1. Ir4P4Te3S (R3): r2SCAN+D3(BJ) mean atomic volume 17.6 Å3/atom
2. Al5N4As (I-4m2): DFT-PBEsol mean atomic volume 12.3 Å3/atom
3. GaLiH (R-3m): DFT-r2SCAN (remark: doubtful) mean atomic volume 13.8 Å3/atom
4. CrMoNi10 (I4/mmm): DFT-r2SCAN (remark: doubtful) mean atomic volume 11.0 Å3/atom
5. Cs2KCuF6 (Fm-3m): OFR2 mean atomic volume 17.5 Å3/atom
6. Mo2NbTa (Pm): PET-OMat-S (machine-learned potential) mean atomic volume 16.9 Å3/atom
7. MgZnSe2 (R-3m), -2.4% biaxial strain in the (10-10) plane: SevenNet-l3i5 (machine-learned potential) mean atomic volume 20.1 Å3/atom
8. Ge2Sc (Fmmm): r2SCAN+SOC mean atomic volume 18.6 Å3/atom
9. SnZn2SiAs4 (I-42m): DFT-r2SCAN mean atomic volume 23.2 Å3/atom
10. RuLaBa2O6 (P-1): DFT-r2SCAN (remark: not the ground state) mean atomic volume 15.7 Å3/atom; vs experiment: volume = 15.59 Å³/atom (diffraction)
11. GaIn2N3 (P-3m1): DFT-PBEsol mean atomic volume 11.5 Å3/atom
12. VInO2 (R-3m): DFT-PBEsol mean atomic volume 12.9 Å3/atom
13. Pd5Hf (Cmmm): DFT-r2SCAN mean atomic volume 15.6 Å3/atom
14. Mo3WSSe7 (P3m1), at a pressure of 3 GPa: GFN1-xTB (tight binding) mean atomic volume 18.4 Å3/atom
15. SrCa5Te6 (C2/m): B1WC mean atomic volume 32.2 Å3/atom
16. TlKO2 (R3m): SOGGA mean atomic volume 15.7 Å3/atom
17. WSe3 (Im-3): DFT-PBEsol mean atomic volume 21.7 Å3/atom
18. InCaGeH (P3m1): DFT-HSE06 mean atomic volume 20.5 Å3/atom
19. Mg4STe3 (Cm), -1% biaxial strain in the (001) plane: PBEsol+D3(BJ) mean atomic volume 29.0 Å3/atom
20. Pd2InCa (P4/mmm): DFT-HSE06 mean atomic volume 19.2 Å3/atom
21. AlZn3 (C2/m): DFT (LDA) mean atomic volume 14.3 Å3/atom
22. ZnHgO2 (R3m): DFT-HSE06 mean atomic volume 14.4 Å3/atom
23. gamma′-GaSe: rev-vdW-DF2 mean atomic volume 25.0 Å3/atom; vs experiment: GaSe (P63/mmc): volume = 24.13 Å³/atom (diffraction)
24. YCa2S3 (P-3m1): DFT-HSE06 mean atomic volume 22.1 Å3/atom